DFT results

Crystal	Space group	System	Method	Remark	Result	expt.
Ti2GaC MAX phase	-	-	r2SCAN	-	density 5.41 g/cm³; energy above competing phases -18 meV/atom; cohesive energy 5.81 eV/atom; states at Fermi level 0.31 per eV per atom	-
Fe2GaAl	Pmmm	-	PBEsol+DMFT at 600 K with a fixed double counting	-	magnetic ions' share of the states at the poorer edge of the gap by DMFT, taken as 0 if there is no gap or a wide band sets it 0.00 %	-
Ca2ZnN	Cmcm	-	PBEsol	-	formation energy -0.61 eV per atom	-
ZnSnO2	C2/m	-	r2SCANh	-	computed least direct gap 2.86 eV; density 5.90 g/cm³; energy above competing phases 144 meV/atom	-
Sc4AuCd3	P4/mmm	-	r2SCAN	-	density 7.00 g/cm³; energy above competing phases 11 meV/atom; cohesive energy 3.30 eV/atom; states at Fermi level 0.75 per eV per atom	-
LiMn2F7	C2/c	-	r2SCAN+U	-	volume 11.4 Å³ per atom	-
BiCrTeO6	P-31c	-	r2SCAN	-	bulk modulus 152 GPa	-
LiHoPd6O8(100) surface	Pm-3	-	r2SCAN+rVV10	-	surface energy 1.64 J/m²	-
C4S2F12(100) surface	P2_1/c	-	r2SCAN+D4	-	surface energy 0.07 J/m²	-
GaV3O8	Cm	-	r2SCAN+U	the magnetic order is undecided	magnetic moment 0.17 μB per atom	-
In4AsP3	Amm2	-	a fit to the RPA's screening (on r2SCAN's bands)	-	inverse range of the screening 1.18 Å⁻¹	-
Sr2ZnTeO6	P2_1/c	-	r2SCAN	-	density 6.14 g/cm³; energy above competing phases 5 meV/atom; cohesive energy 4.66 eV/atom	-
Mn9Fe4Ga11(110) surface	Cmmm	-	r2SCAN	-	surface energy 1.32 J/m²	-
Cd2Zn2Te3Se	C2	-	HSE06	-	computed least direct gap 1.76 eV; computed band gap with spin-orbit coupling 1.52 eV	-
AlVO3	P-1	u: 4.5, j: 0.57, bands: r2scan, kelvin: 600	r2SCAN+DMFT on the frontier bands at 600 K with U = 4.5 eV and J = 0.57 eV, paramagnetic	-	paramagnet's gap by DMFT on the frontier bands 2.12 eV; paramagnet's lasting local moment along one axis by DMFT on the frontier bands 2 μB	-
BaCoO2	P3121	transition: Néel	HSE06 fit to orders	-	mean-field Néel temperature by the fit to orders in HSE06 265 K; Curie-Weiss temperature by the fit to orders in HSE06 -279 K; magnon bandwidth by the fit to orders in HSE06 46 meV; magnon speed by the fit to orders in HSE06 15.3 km/s	-
Mg4ZnO5	C2/m	-	HSE06	-	computed band gap 5.40 eV	-
Co3Al	Fm-3m	-	r2SCAN	-	formation energy -0.23 eV per atom	-
MgInGaTe4	I-4	-	the RPA on the volume (on r2SCAN's orbitals)	-	volume by the RPA 33.19 Å³ per atom	-
BaBS3	P1	-	r2SCAN+rVV10	-	magnetic moment 0.00 μB per atom	-
MnSc2Se2S2	Cm	(010) surface	r2SCAN	-	surface energy 0.73 J/m²	-
Zn2Ge2As3P	C2	-	G0W0@r2SCAN (with r2SCAN's spin-orbit coupling added)	-	computed least direct gap by G0W0 with spin-orbit coupling 1.31 eV; computed excess of the least direct gap over the band gap by G0W0 with spin-orbit coupling 0.00 eV	-
BaLa2O4(211) surface	Fd-3m	-	r2SCAN	may be polar	surface energy 0.92 J/m²	-
Ti4Ni2C	Fd-3m	double counting: fixed, bands: pbesol, kelvin: 600	PBEsol+DMFT at 600 K with a fixed double counting	-	magnetic ions' share of the states at the poorer edge of the gap by DMFT, taken as 0 if there is no gap or a wide band sets it 0.00 %	-
Gd2Ni8P	Amm2	-	r2SCAN	-	bulk modulus 157 GPa	-
GdScO3	Pnma	-	HSE06	the magnetic order is undecided	magnetic moment 0.00 μB per atom	-
La3VO6	Cmc2_1	-	r2SCAN+U	-	bulk modulus 120 GPa	-
PaN	Fm-3m	(211) surface	PBEsol	-	surface energy 2.39 J/m²	-
Ca2LaO2(AsO4)	Cmc2_1	spin-paired calculation	r2SCAN	-	volume 14.7 Å³ per atom	-
La3FeInS7	P6_3	-	r2SCAN	-	volume 23.7 Å³ per atom	volume 23.27 Å³/atom (173 K, diffraction)
K2Cu(C2O4)2·4H2O	P21/c	-	r2SCAN+rVV10	the magnetic order is undecided	largest atomic moment 0.67 μB; magnetisation 0.04 T; lead of parallel spins over the best other order 0.0 meV per magnetic atom	-
Ag2MgSiSe3S	Cm	-	r2SCAN	-	mass that the first step gives off as Se 14.7 %	-